Calculated properties

Within an optimally tuned hybrid with spin-orbit coupling, Ca1 N2 Sn1 (R-3m, No. 166) is found to have a calculated band gap of 2.75 eV. In experiments on it, the band gap is 2.3 eV (UV-vis diffuse reflectance).
Within r²SCAN, CaYPd<sub>4</sub>Au<sub>2</sub> intermetallic (#25) is found to have a calculated band gap of 0.00 eV.
Rb<sub>2</sub>BiH (rubidium bismuth hydride) (#62) was studied in r²SCAN, where its calculated band gap equals 0.98 eV.
Within r²SCAN, SnTl<sub>4</sub>Te<sub>2</sub>Se (#108) is found to have a calculated band gap of 0.43 eV.
Within HSE06, NdPaO<sub>4</sub> (neodymium protactinium oxide) (#123) (remark: 4f levels left out) is found to have a calculated band gap of 3.77 eV.
SiBr<sub>2</sub> (#62) was studied in HSE06, where its calculated band gap equals 2.65 eV.
Ag2CuSbS4 (Pmn21) was studied in HSE06, where its calculated band gap equals 0.82 eV.
LiCuAs<sub>2</sub> (lithium copper arsenide) (#14) was studied in HSE06, where its calculated band gap equals 0.00 eV.
Within DD-r2SCANH with spin-orbit coupling, CaSnSe2 (R-3m) is found to have a calculated band gap of 1.64 eV.
Within HSE06, Zn<sub>2</sub>SiSe<sub>4</sub> (#82) is found to have a calculated band gap of 2.82 eV.
PbCO<sub>3</sub> (#160) was studied in HSE06, where its calculated band gap equals 4.82 eV. When PbCO3 (Pnma) is measured, the band gap is 4.4 eV.
Within HSE06, wurtzite AlN (P63mc) is found to have a calculated band gap of 5.60 eV. When it is measured, the band gap is 6.2 eV (wurtzite, 298 K).
Within r²SCAN, BaAg<sub>2</sub>Sn<sub>2</sub> intermetallic (#139) is found to have a calculated band gap of 0.00 eV.
Cs<sub>2</sub>HgF<sub>4</sub> (cesium mercury fluoride) (#139) was studied in HSE06, where its calculated band gap equals 3.78 eV.
Within r²SCAN, beta-TeO<sub>3</sub> is found to have a calculated band gap of 1.96 eV. In experiments on TeO3 (R-3c), the band gap is 3.25 eV (VF3-type rhombohedral (phase I, beta-TeO3), powder).
Within HSE06, matlockite (PbClF) (P4/nmm) is found to have a calculated band gap of 4.52 eV. Experiment gives it a band gap of 5.2 eV (single crystal, reflection spectroscopy).
Within HSE06, AlMgBO<sub>4</sub> (#62) is found to have a calculated band gap of 8.25 eV.
Within r²SCAN, Li<sub>2</sub>MgTiO<sub>4</sub> (lithium magnesium titanium oxide) (#5) is found to have a calculated band gap of 2.51 eV.
ThGeO<sub>4</sub> (#216) (no spin) was studied in r²SCAN, where its calculated band gap equals 4.32 eV.
NaZr<sub>2</sub>N<sub>3</sub> (sodium zirconium nitride) (#12) was studied in HSE06, where its calculated band gap equals 1.51 eV.
Within r²SCAN, RuHg<sub>3</sub> intermetallic (#221) is found to have a calculated band gap of 0.00 eV.
Within HSE06, La<sub>2</sub>CSe (#166) is found to have a calculated band gap of 0.37 eV.
Within TASK, Cs<sub>4</sub>K<sub>2</sub>O<sub>6</sub> (#71) is found to have a calculated band gap of 3.85 eV.
stannite ZnCu<sub>2</sub>SiTe<sub>4</sub> was studied in HSE06, where its calculated band gap equals 1.11 eV. In the lab, ZnCu2SiTe4 (I-42m) shows a band gap of 1.47 eV (stannite, 300 K, direct).